{"formula": "Sn3S3Se2Te", "sg": "Cm", "xc": "rVV10", "atomic volume [Å³ per atom]": 26.4}
{"formula": "Y-Ni-Zn-Sn compound YNi4ZnSn2", "sg": "R-3m", "xc": "r2SCAN meta-GGA", "atomic volume [Å³ per atom]": 15.9}
{"formula": "Pt5Se3S", "sg": "P1", "xc": "DFT (PBEsol)", "atomic volume [Å³ per atom]": 17.9}
{"formula": "Cu2ZrS3 (copper zirconium sulfide)", "sg": "Cm", "xc": "DFT (PBEsol)", "atomic volume [Å³ per atom]": 17.2}
{"formula": "BaAgP", "sg": "P63/mmc", "xc": "DFT (PBEsol)", "atomic volume [Å³ per atom]": 25.0, "observed": "volume 25.76 Å³/atom (diffraction)"}
{"formula": "Ti2V2W3", "sg": "R-3m", "xc": "DFT (PBEsol)", "atomic volume [Å³ per atom]": 14.9}
{"formula": "Ta-Mn compound Ta3Mn", "sg": "P4/mmm", "xc": "DFT (PBEsol)", "atomic volume [Å³ per atom]": 15.8}
{"formula": "CdMg5Te6 (cadmium magnesium telluride)", "sg": "Cm", "xc": "SevenNet-l3i5+D3(BJ) (machine-learned potential)", "atomic volume [Å³ per atom]": 33.3}
{"formula": "Zr2PdPt3Si4 (zirconium palladium platinum silicide)", "sg": "C222", "xc": "MACE-MPA-0 (machine-learned potential)", "atomic volume [Å³ per atom]": 15.9}
{"formula": "magnesium sesquicarbide (Mg2C3)", "sg": "C2/m", "xc": "N12", "atomic volume [Å³ per atom]": 10.5}
{"formula": "KBH4", "sg": "P42/nmc", "xc": "DFT-LDA", "atomic volume [Å³ per atom]": 10.6, "observed": "volume 12.01 Å³/atom (diffraction)"}
{"formula": "Sc6Zr3SO2", "sg": "C2/m", "xc": "mBEEF", "atomic volume [Å³ per atom]": 19.2}
{"formula": "Nb-Pd compound NbPd", "sg": "P4/mmm", "xc": "DFT (PBEsol)", "atomic volume [Å³ per atom]": 15.7}
{"formula": "Pt4Ti3PdSi2Ge2", "sg": "I4mm", "xc": "DFT (PBEsol)", "atomic volume [Å³ per atom]": 15.4}
{"formula": "Hg2Mg3SSe4", "sg": "Cm", "xc": "r2SCAN meta-GGA", "atomic volume [Å³ per atom]": 26.8}
{"formula": "V8O", "sg": "P42/mnm", "xc": "DFT (PBEsol)", "atomic volume [Å³ per atom]": 12.1}
{"formula": "Y4N2Br3Cl3", "sg": "Cm", "xc": "r2SCAN meta-GGA", "atomic volume [Å³ per atom]": 25.0}
{"formula": "Li2S", "sg": "P63/mmc", "xc": "DFT (PBEsol)", "atomic volume [Å³ per atom]": 15.6, "observed": "Li2S (Fm-3m): volume 15.62 Å³/atom (diffraction)"}
{"formula": "Co-Pt-Ni-Al compound CoPtNi2Al2", "sg": "P4mm", "xc": "r2SCAN meta-GGA", "atomic volume [Å³ per atom]": 12.2}
{"formula": "ScGaAl2O6 (scandium gallium aluminum oxide)", "sg": "P-3m1", "xc": "DFT (PBEsol)", "atomic volume [Å³ per atom]": 10.0}
{"formula": "Ru-Pt-Ag-Cu compound Ru3Pt3Ag4Cu4", "sg": "P-1", "xc": "DFT (PBEsol)", "atomic volume [Å³ per atom]": 14.2}
{"formula": "Zn-Cu compound ZnCu", "sg": "Fd-3m", "xc": "SevenNet-0 (machine-learned potential)", "atomic volume [Å³ per atom]": 13.1, "observed": "ZnCu (Pm-3m): volume 12.77 Å³/atom (diffraction)"}
{"formula": "NaLiScSbS4", "sg": "P2/m", "xc": "r2SCAN meta-GGA", "atomic volume [Å³ per atom]": 20.3}
{"formula": "La2AgSi3 (lanthanum silver silicide)", "sg": "P-6m2", "xc": "DFT (PBEsol)", "atomic volume [Å³ per atom]": 22.0}